DFT results

orthorhombic MnSeO$_{3}$ in Pnma was studied in r2SCANh, where its calculated E$_{g}$ (direct) equals 4.33 eV, its mass per unit volume equals 4.95 g/cm3 and its energy above the lowest-energy combination of other phases equals 34 meV/atom.
Within HSE06, monoclinic Cd(C$_{4}$H$_{3}$O$_{2}$N$_{2}$)Cl·H$_{2}$O in P2$_{1}$/c is found to have a calculated E$_{g}$ (direct) of 5.35 eV and a calculated electronic band gap E$_{g}$ with SOC included of 5.35 eV.
Within HSE06, trigonal AlSiTe$_{3}$ in P$\bar{3}$1m is found to have a calculated E$_{g}$ (direct) of 1.91 eV and a calculated electronic band gap E$_{g}$ with SOC included of 1.56 eV.
HgGaSbTe in R3m was studied in HSE06, where its calculated E$_{g}$ (direct) equals 0.14 eV and its calculated electronic band gap E$_{g}$ with SOC included equals 0.00 eV.
tetragonal Ga$_{2}$Te$_{5}$ in I4/m was studied in HSE06, where its calculated E$_{g}$ (direct) equals 1.70 eV and its calculated electronic band gap E$_{g}$ with SOC included equals 1.56 eV. When Ga2Te5 (I4/m) is measured, the smallest direct gap is 1.36 eV (film, optical absorption corrected for scattering).
Within HSE06, beta-Al$_{2}$TiO$_{5}$ is found to have a calculated E$_{g}$ (direct) of 5.10 eV, a mass per unit volume of 3.74 g/cm3 and an energy above the lowest-energy combination of other phases of 18 meV/atom. Experimentally, it has a density of 3.68 g/cm³ (theoretical full density).
tetragonal Al$_{2}$GeS in I$\bar{4}$2d was studied in HSE06+D3, where its calculated E$_{g}$ (direct) equals 2.10 eV, its calculated electronic band gap E$_{g}$ with SOC included equals 1.68 eV, its mass per unit volume equals 3.11 g/cm3 and its energy above the lowest-energy combination of other phases equals 81 meV/atom.
Within HSE06, Hg2SiS4 in I-42m is found to have a calculated E$_{g}$ (direct) of 2.39 eV.
Within HSEsol, tetragonal KLiTe in P4/nmm is found to have a calculated E$_{g}$ (direct) of 3.30 eV, a calculated electronic band gap E$_{g}$ with SOC included of 3.03 eV, a mass per unit volume of 3.31 g/cm3 and an energy above the lowest-energy combination of other phases of -59 meV/atom.
monoclinic SrMg$_{2}$(PO$_{4}$)$_{2}$ in P2$_{1}$/c was studied in HSE06, where its calculated E$_{g}$ (direct) equals 6.59 eV, its calculated electronic band gap E$_{g}$ with SOC included equals 6.56 eV, its mass per unit volume equals 2.98 g/cm3 and its energy above the lowest-energy combination of other phases equals -2 meV/atom.
triclinic Y$_{3}$Ru(PO$_{4}$)$_{4}$ in P1 was studied in HSE06, where its calculated E$_{g}$ (direct) equals 3.27 eV.
Within r2SCANh, tetragonal La$_{5}$AgS$_{8}$ in I$\bar{4}$ is found to have a calculated E$_{g}$ (direct) of 2.89 eV, a calculated electronic band gap E$_{g}$ with SOC included of 2.48 eV, a mass per unit volume of 5.29 g/cm3 and an energy above the lowest-energy combination of other phases of 26 meV/atom.
cubic CeO$_{2}$ was studied in HSE06, where its calculated E$_{g}$ (direct) equals 3.67 eV and its calculated electronic band gap E$_{g}$ with SOC included equals 3.46 eV. In experiments on it, the smallest direct gap is 3.27 eV (cubic fluorite, powder, UV-vis absorption) and the band gap is 3.15 eV.
defect chalcopyrite ZnAl$_{2}$Se$_{4}$ was studied in HSE06, where its calculated E$_{g}$ (direct) equals 3.27 eV and its mass per unit volume equals 4.24 g/cm3. Experimentally, ZnAl2Se4 (I-4) has a band gap of 3.52 eV (13 K, optical energy gap) and a density of 4.37 g/cm³ (chalcopyrite type).
Ti3GeO7 in P21/m was studied in HSE06, where its calculated E$_{g}$ (direct) equals 3.25 eV and its calculated electronic band gap E$_{g}$ with SOC included equals 3.01 eV.
monoclinic Li$_{4}$Zr$_{3}$O$_{8}$ in C2/m was studied in HSE06, where its calculated E$_{g}$ (direct) equals 4.89 eV and its calculated electronic band gap E$_{g}$ with SOC included equals 4.66 eV.
LN-type ZnSnO$_{3}$ was studied in HSE06, where its calculated E$_{g}$ (direct) equals 3.15 eV and its calculated electronic band gap E$_{g}$ with SOC included equals 3.14 eV. When ZnSnO3 (R3c) is measured, the band gap is 3.4 eV.
Within HSE06, tetragonal BeCdSi$_{2}$P$_{4}$ in I$\bar{4}$ is found to have a calculated E$_{g}$ (direct) of 2.07 eV.
Within HSE06, monoclinic In$_{2}$SnSe$_{4}$ in C2/m is found to have a calculated E$_{g}$ (direct) of 0.83 eV.
monoclinic CuGaOS in P2$_{1}$/c was studied in r²SCAN, where its calculated E$_{g}$ (direct) equals 0.44 eV.
Within r²SCAN, LaP5 in P21/m is found to have a calculated E$_{g}$ (direct) of 0.31 eV.
Within HSE06, orthorhombic SrTm$_{2}$O$_{4}$ in Pnma (remark: 4f levels left out) is found to have a calculated E$_{g}$ (direct) of 5.39 eV.
Within HSE06, monoclinic LiGe$_{3}$AsTe$_{5}$ in Cm is found to have a calculated E$_{g}$ (direct) of 0.61 eV and a calculated electronic band gap E$_{g}$ with SOC included of 0.38 eV.
monoclinic CuHgInTe$_{3}$ in Cm was studied in HSE06, where its calculated E$_{g}$ (direct) equals 0.53 eV, its calculated electronic band gap E$_{g}$ with SOC included equals 0.31 eV, its mass per unit volume equals 6.57 g/cm3 and its energy above the lowest-energy combination of other phases equals 7 meV/atom.
monoclinic MgAlSiN$_{3}$ in P2$_{1}$ was studied in HSE06+D3, where its calculated E$_{g}$ (direct) equals 6.04 eV, its mass per unit volume equals 3.28 g/cm3 and its energy above the lowest-energy combination of other phases equals 1 meV/atom.
tetragonal ordered Mg$_{0.25}$Zn$_{0.75}$Te in I$\bar{4}$2m was studied in HSE06, where its calculated E$_{g}$ (direct) equals 2.35 eV, its calculated electronic band gap E$_{g}$ with SOC included equals 2.05 eV, its mass per unit volume equals 5.03 g/cm3 and its energy above the lowest-energy combination of other phases equals 11 meV/atom. Experiment gives Mg0.25Zn0.75Te (alloy, F-43m) a band gap of 2.4 eV (UV-vis-NIR transmittance).
Zn4BeS5 in I-4 was studied in HSE06, where its calculated E$_{g}$ (direct) equals 3.94 eV.
Within HSE06, orthorhombic Sc$_{2}$TiO$_{5}$ in Cmc2$_{1}$ is found to have a calculated E$_{g}$ (direct) of 5.02 eV.
Within HSE06, Pb4Hf3TeO13 in R3m is found to have a calculated E$_{g}$ (direct) of 3.22 eV and a calculated electronic band gap E$_{g}$ with SOC included of 2.36 eV.
Within HSE06, monoclinic LaTaO$_{4}$ in P2$_{1}$/c is found to have a calculated E$_{g}$ (direct) of 5.24 eV, a calculated electronic band gap E$_{g}$ with SOC included of 5.08 eV, a mass per unit volume of 7.79 g/cm3 and an energy above the lowest-energy combination of other phases of -54 meV/atom.
orthorhombic KPrCdTe$_{3}$ in Cmcm was studied in HSE06 (remark: 4f levels left out), where its calculated E$_{g}$ (direct) equals 2.17 eV.
Within HSE06, rhombohedral NaBO$_{2}$ in R$\bar{3}$c is found to have a calculated E$_{g}$ (direct) of 6.04 eV.